trigonal germanium carbide [P3m1, No. 156] (-3% isotropic strain within the (0001) plane) was studied in r²SCAN, where its cell parameter a equals 3.129 Å, its c lattice constant equals 13.30 Å, its density equals 6.229 g/cm^3, its average nearest-neighbour interatomic distance equals 1.933 Å, its shortest center-to-vertex distance in the Ge coordination polyhedron equals 1.933 Å and its longest Ge–X distance (X = first-shell neighbor) equals 1.976 Å.

Within GGA-PBEsol, trigonal CoNi2Si6 [P-3m1, No. 164] (+2.4% [0001] uniaxial strain) is found to have a cell parameter a of 3.762 Å, a c lattice constant of 9.461 Å, a density of 4.938 g/cm^3, an average nearest-neighbour interatomic distance of 2.303 Å, a shortest center-to-vertex distance in the Co coordination polyhedron of 2.294 Å and a longest Co–X distance (X = first-shell neighbor) of 2.301 Å.

orthorhombic MoCoCu2 [Amm2, No. 38] (+3% [100] uniaxial strain) was studied in GGA-PBE, where its cell parameter a equals 4.423 Å, its cell length b equals 5.117 Å, its c lattice constant equals 9.064 Å, its density equals 9.131 g/cm^3, its average nearest-neighbour interatomic distance equals 2.528 Å and its shortest center-to-vertex distance in the Co coordination polyhedron equals 2.559 Å.

Within GGA-PBEsol, trigonal LaAl2Ge2 [P-3m1, No. 164] (-0.75% isotropic strain within the (0001) plane) is found to have a cell parameter a of 4.242 Å, a c lattice constant of 6.995 Å, a density of 5.152 g/cm^3, an average nearest-neighbour interatomic distance of 2.647 Å, a shortest center-to-vertex distance in the Al coordination polyhedron of 2.536 Å and a longest Al–X distance (X = first-shell neighbor) of 2.572 Å. Experiment gives unstrained LaAl2Ge2 (P-3m1) a = 4.297, c = 7.013 Å (powder, X-ray diffraction).